We ran PET-OMAD-S+D3(BJ) (machine-learned potential) on Ga7P4As2Sb (R3m, No. 160) (remark: without LO-TO splitting) and found that its top zone-centre optical mode is 376 cm^-1.
Experimentally, unstrained InP (zinc blende, F-43m) has a highest zone-centre phonon of 302 cm⁻¹ (confocal micro-Raman). We ran GFN1-xTB (tight binding) on zinc-blende InP (F-43m) (+2% uniaxial strain along [111], other dimensions held) (remark: without LO-TO splitting) and found that its top zone-centre optical mode is 323 cm^-1.
We ran MACE-MPA-0 (machine-learned potential) on the niobium aluminum nitride Nb3AlN4 (Pm-3m, No. 221) (remark: without LO-TO splitting) and found that its top zone-centre optical mode is 498 cm^-1.
When RuPtGeSi (P4mm, No. 99) is calculated with MACE-MPA-0 (machine-learned potential) (remark: without LO-TO splitting), the top zone-centre optical mode is 299 cm^-1.
When the strontium cadmium iron oxide Sr2CdFeO4 (I4/mmm, No. 139) is calculated with PET-OMat-S (machine-learned potential) (remark: without LO-TO splitting), the top zone-centre optical mode is 543 cm^-1.
We ran r2SCAN+D3(BJ) on Ga2TeSe (R3m) (-3.6% biaxial strain in the (0001) plane, other dimensions held) (remark: without LO-TO splitting) and found that its top zone-centre optical mode is 312 cm^-1.
We ran PET-OMat-S (machine-learned potential) on ordered Si0.25Ge0.75 (Cmcm, No. 63) (remark: without LO-TO splitting) and found that its top zone-centre optical mode is 380 cm^-1.
When cubic Na3SbSe4 (I-43m, No. 217) is calculated with DFT (r2SCAN) (remark: without LO-TO splitting), the top zone-centre optical mode is 254 cm^-1.
When CaCdBiF (P4/nmm) is calculated with PET-MAD-S 1.6 (machine-learned potential) (remark: without LO-TO splitting), the top zone-centre optical mode is 222 cm^-1.
We ran rev-vdW-DF2 on the yttrium aluminum nitride YAlN2 (R-3m, No. 166) (remark: without LO-TO splitting) and found that its top zone-centre optical mode is 621 cm^-1.
We ran SevenNet-l3i5 (machine-learned potential) on the zirconium platinum nickel silicide ZrPtNi2Si4 (Pm, No. 6) (remark: doubtful: it relaxed to a cell whose proportions differ from the given one's by over 8%; without LO-TO splitting) and found that its top zone-centre optical mode is 442 cm^-1.
We ran SevenNet-0+D3(BJ) (machine-learned potential) on the zirconium platinum selenide ZrPtSe4 (P2/m, No. 10) (remark: without LO-TO splitting) and found that its top zone-centre optical mode is 206 cm^-1.
When intermetallic LiPtAl2 (Fm-3m, No. 225) is calculated with DFT-LDA (remark: without LO-TO splitting), the top zone-centre optical mode is 444 cm^-1.
We ran vdW-DF-C09 on In3AsSb2 (Imm2, No. 44) (4 GPa) (remark: without LO-TO splitting) and found that its top zone-centre optical mode is 234 cm^-1.
Experimentally, SiS2 (bulk chain structure of edge-sharing tetrahedra, Ibam) has a highest zone-centre phonon of 630 cm⁻¹ (Raman). We ran PET-OMAD-S+D3(BJ) (machine-learned potential) on SiS2 (P6_222, No. 180) (remark: without LO-TO splitting) and found that its top zone-centre optical mode is 594 cm^-1.
When TaNbCN (Pmm2) (-1.2% biaxial strain in the (010) plane) is calculated with PET-OMat-S (machine-learned potential) (remark: without LO-TO splitting), the top zone-centre optical mode is 642 cm^-1.
When intermetallic YTiFe2Co2 (Imm2, No. 44) is calculated with MACE-MPA-0 (machine-learned potential) (remark: without LO-TO splitting), the top zone-centre optical mode is 277 cm^-1.
Measurements on InN (F-43m) find a highest zone-centre phonon of 457 cm⁻¹ (film, Raman scattering). When rock-salt InN (Fm-3m) is calculated with DFT (PBE) (remark: without LO-TO splitting), the top zone-centre optical mode is 242 cm^-1.
When tetragonal TlSe (I4/mcm) is calculated with DFT (PBEsol) (remark: without LO-TO splitting), the top zone-centre optical mode is 190 cm^-1.
When Li2NbBiO6 (R3) is calculated with SevenNet-0 (machine-learned potential) (remark: without LO-TO splitting), the top zone-centre optical mode is 681 cm^-1.
We ran PET-OMat-S (machine-learned potential) on Y3Sc2BN6 (P2/m, No. 10) (remark: without LO-TO splitting) and found that its top zone-centre optical mode is 642 cm^-1.
When MgCdPb2O4 (Pm) is calculated with MACE-MPA-0 (machine-learned potential) (remark: without LO-TO splitting), the top zone-centre optical mode is 534 cm^-1.
When the lanthanum aluminum scandium oxide LaAlSc2O6 (P-3m1, No. 164) is calculated with SevenNet-0 (machine-learned potential) (remark: without LO-TO splitting), the top zone-centre optical mode is 637 cm^-1.
We ran MACE-MPA-0 (machine-learned potential) on intermetallic NiFe9 (P-6m2, No. 187) (remark: without LO-TO splitting) and found that its top zone-centre optical mode is 210 cm^-1.
When TiP-type HfP is calculated with MACE-MPA-0 (machine-learned potential) (remark: without LO-TO splitting), the top zone-centre optical mode is 353 cm^-1.
When the tin aluminum indium nitride Sn4AlInN2 (P-6m2, No. 187) is calculated with PET-OMAD-S (machine-learned potential) (remark: without LO-TO splitting), the top zone-centre optical mode is 214 cm^-1.
When Ge2SSe (R-3m) is calculated with DFT (PBE) (remark: without LO-TO splitting), the top zone-centre optical mode is 191 cm^-1.
We ran SevenNet-l3i5 (machine-learned potential) on Al7P4As2Sb (Cm, No. 8) (remark: without LO-TO splitting) and found that its top zone-centre optical mode is 408 cm^-1.
We ran DFT (PBE) on layered LiNbO2 (remark: without LO-TO splitting) and found that its top zone-centre optical mode is 686 cm^-1.
We ran SevenNet-l3i5 (machine-learned potential) on LaYAl2O6 (I-42m) (remark: without LO-TO splitting) and found that its top zone-centre optical mode is 722 cm^-1.
When CsRbAl2BrCl5 (Imm2, No. 44) is calculated with PET-OMat-S+D3(BJ) (machine-learned potential) (remark: without LO-TO splitting), the top zone-centre optical mode is 316 cm^-1.
We ran DFT (r2SCAN) on the yttrium gallium nitride Y2Ga3N5 (Immm, No. 71) (remark: without LO-TO splitting) and found that its top zone-centre optical mode is 667 cm^-1.